DFT results

1. NiPd5In4 intermetallic (C2/m): DFT-r2SCAN formation enthalpy -0.33 eV atom⁻¹
2. Ta4Au intermetallic (Fmmm): PET-OMat-S (machine-learned potential) cell volume per atom 18.0 Å3/atom
3. tantalum vanadium tin selenide (TaVSn2Se8) (P-1): r²SCAN+rVV10 a-axis length 7.122 Å, unit-cell parameter b 7.153 Å, unit-cell edge length c 7.335 Å, D_calc 6.217 g/cc, mean nearest-neighbour distance 2.592 Å
4. Zr2FeIn intermetallic (P4/mmm): DFT-HSE06 electronic DOS in a window of about ±0.2 eV centered on the Fermi energy 0.395 states/eV per atom, spin polarisation near the Fermi level 20.48 %, largest atomic spin magnetic moment 2.129 Bohr magnetons
5. TaMo15 intermetallic (Pm-3m): vdW-DF3-opt2 cell volume per atom 15.7 Å3/atom
6. Ga4As3Bi (P-43m): SevenNet-0 (machine-learned potential) ΔE vs. Amm2 order -0.011 meV atom⁻¹
7. CoCu intermetallic (R-3m): DFT-PBEsol formation enthalpy 0.14 eV atom⁻¹
8. Y4HfRh5 intermetallic (P4/mmm), +0.5% uniaxial strain along [001]: PET-OMat-S (machine-learned potential) cell volume per atom 19.7 Å3/atom
9. fcc Cu: EAM (force field) bulk modulus B 138 GPa; vs measured: bulk modulus 137 GPa
10. Ba2Pd6GeAs (R-3m): PET-OMat-S (machine-learned potential) formation enthalpy -0.64 eV atom⁻¹
11. Mg4SiGe3P2As6 (P1), +1.5% uniaxial strain along [001]: DFT-PBEsol calculated energy gap 1.03 eV
12. K2InSbI6 (R3): DFT-HSE06 calculated direct band gap 1.373 eV, hole effective mass (harmonic mean over directions) 0.176 m_e
13. HfMn4Zn (F-43m): PET-OMat-S (machine-learned potential) lowest optical phonon frequency at Γ (imaginary shown as negative) 114.5 cm⁻¹
14. LuHBrI (P3m1): DFT (LDA) calculated energy gap 2.94 eV
15. scandium zirconium tantalum oxide (ScZrTaO6) (P42nm), at 15 GPa: DFT-PBEsol calculated direct band gap 3.553 eV
16. Sc4AgNi2Hg (R-3m): DFT-r2SCAN cell volume per atom 18.2 Å3/atom
17. Ti2Co4GeAl (P4/mmm): DFT-r2SCAN calculated energy gap 0.00 eV
18. GdOH (R-3m): DFT-PBEsol (remark: doubtful) average electron effective mass 3.99 m_e
19. BaLaNS (Pca21): DFT-r2SCAN average electron effective mass 0.89 m_e
20. MoWPt4 (C2/m), +0.8% biaxial strain in the (100) plane: EAM (force field) cell volume per atom 15.9 Å3/atom
21. cobalt nitride (Co3N) (P6322), spins ferromagnetic: DFT-r2SCAN cell volume per atom 9.6 Å3/atom
22. Sc3AlSe3S3 (R3): DFT-PBEsol hole effective mass (harmonic mean over directions) 0.427 m_e
23. tantalum molybdenum oxide (Ta2MoO8) (Cmm2), at 5 GPa: DFT-PBEsol average electron effective mass 0.62 m_e
24. lead zirconium tin oxide (Pb2ZrSnO6) (Pmm2), -1% biaxial strain in the (001) plane: GW (G₀W₀@r²SCAN) calculated direct band gap 3.870 eV